CaNi2As2 in I4/mmm, #139
functional: DFT-PBEsol
ρ0λ along c: 8.861 10⁻¹⁶ Ω m²

defect chalcopyrite CdIn2Te4, lattice fixed to that of CdGa2Te4
functional: PBE0
computed band gap: 2.20 eV
experimental value: unstrained CdIn2Te4 (I-4): band gap = 1.26 eV

CdMg3STe3 in Pmm2, #25
functional: DFT-PBE
volume per atom: 31.6 A^3/atom

Tl2Ga2Se3Te in P3m1, #156
functional: SevenNet-0+D3(BJ) (machine-learned potential)
elastic stiffness c44: 2.99 GPa

ZnGePAs in R3m, #160, at 2 gigapascals
functional: PBE+D3(BJ)
volume per atom: 20.7 A^3/atom

LaRu2BiO6 in R32, #155
functional: PET-OMat-S (machine-learned potential)
volume per atom: 12.4 A^3/atom

MgZnSe2 in R3m, #160
functional: DFT-PBEsol
cell parameter a: 4.082 Å
cell parameter along the c axis: 20.13 Å
density ρ: 4.247 g/cc
mean nearest-neighbour distance: 2.472 Å

In4SbP3 in P-43m, #215
functional: DFT (LDA)
bulk modulus K: 63 GPa